Calculated properties

GeHKO2 [#63]; DSH; calculated band gap 5.47 eV
KP3Zn4 [#166]; PBEsol; heat of formation -0.29 eV atom⁻¹
triclinic magnesium pyrovanadate, uniaxially strained by -1% along [010]; PBEsol; strain energy 0.404 meV atom⁻¹; tension-positive uniaxial stress -1.010 GPa
CdHgZn2S4 [I-42m]; GLLB-SC; conduction-band effective mass 0.15 m_e
PbCd2ZnSe4 [Cm], +1.6% biaxial strain in the (010) plane, other dimensions held; B3LYP; calculated lowest direct band-gap energy E_dir 2.114 eV
YZnIn [P63/mmc]; r2SCAN; ρ 6.587 g/cm3; mean nearest-neighbour (NN) spacing 2.856 angstrom; a 4.616 angstrom; c 7.354 angstrom; shortest In nearest-neighbor distance 2.665 angstrom
Ag3Mo5 [#35]; r2SCAN; heat of formation 0.29 eV atom⁻¹
MgHg3Te4 [P-4m2]; PBEsol; cell volume per atom 34.3 Å³ per atom
C2Cr3N4W3 [#156], in the unit cell of Nb3Cr3C2N4; TPSS; magnetic moment 0.55 μB/atom
Au3Ba2Ge [#44]; PBEsol; ρ 9.564 g/cm3; mean nearest-neighbour (NN) spacing 2.867 angstrom; a 4.577 angstrom; b 8.859 angstrom; c 8.035 angstrom; average distance from the Au site to its 3 nearest neighbors 2.703 angstrom
Co2Ni3PtSn6 [#6]; r2SCAN; DOS within ~0.4 eV of EF 0.390 states/eV per atom
Cr8TiV3 [#115]; PBEsol; cell volume per atom 12.3 Å³ per atom
As3Ga4InN2 [#44]; PET-OMat-S (machine-learned potential); shear modulus (VRH average) 42.28 GPa; polycrystalline Young's modulus (Hill) 108.2 GPa; Poisson's ratio from the Hill-averaged bulk and shear moduli 0.279; Vickers hardness HV from an empirical formula 6.384 GPa; polycrystalline longitudinal elastic wave velocity vl 4.962 km s⁻¹; polycrystalline shear wave velocity 2.746 km s⁻¹
Fe3PtSi4 [#146]; PBEsol; magnetic moment 0.25 μB/atom
LaPtAu2 [C2/c], at 1.5 GPa; r2SCAN; DOS within ~0.2 eV of EF 0.368 states/eV per atom
CaMgRb2Sb2 [#115], in the unit cell of Rb2CaMgBi2; r2SCAN; shear modulus (VRH average) 11.12 GPa; polycrystalline Young's modulus (Hill) 27.23 GPa; elastic tensor component C11 39.51 GPa; elastic tensor component C12 6.32 GPa; elastic tensor component C13 9.07 GPa
δ-molybdenum mononitride [#186]; LDA; cell volume per atom 9.7 Å³ per atom; vs experiment: volume = 10.01 Å³/atom (diffraction)
MnNiRhTa [#119], in the unit cell of TaMnIrRh; PBEsol; DOS within ~0.4 eV of EF 0.876 states/eV per atom; shear modulus (VRH average) 67.48 GPa; polycrystalline Young's modulus (Hill) 175.4 GPa; max. atomic spin moment ms 3.027 μB; Poisson's ratio from the Hill-averaged bulk and shear moduli 0.299; polycrystalline longitudinal elastic wave velocity vl 4.499 km s⁻¹
CaCo4O4Sr [#97]; r2SCAN+rVV10; calculated band gap 0.00 eV
CrPd6W [#25]; PET-OMat-S (machine-learned potential); cell volume per atom 14.8 Å³ per atom
C2Ga2Ta5Ti [#38]; r2SCAN; ρ 12.81 g/cm3; mean nearest-neighbour (NN) spacing 2.256 angstrom; a 8.341 angstrom; b 3.220 angstrom; c 10.77 angstrom; average distance from the Ta site to its 2 nearest neighbors 2.189 angstrom
Ta6GaAl [P-6m2]; vdW-DF-C09; calculated band gap 0.00 eV
AuGaLa [#194]; PBEsol; ρ 9.864 g/cm3; mean nearest-neighbour (NN) spacing 2.849 angstrom; a 4.591 angstrom; c 7.480 angstrom; average distance from the Ga site to its 3 nearest neighbors 2.651 angstrom
Ga3Np [#123], uniaxially strained by +0.75% along [110]; PET-OMat-S (machine-learned potential) (remark: not the ground state); strain energy 0.371 meV atom⁻¹; tension-positive uniaxial stress 0.824 GPa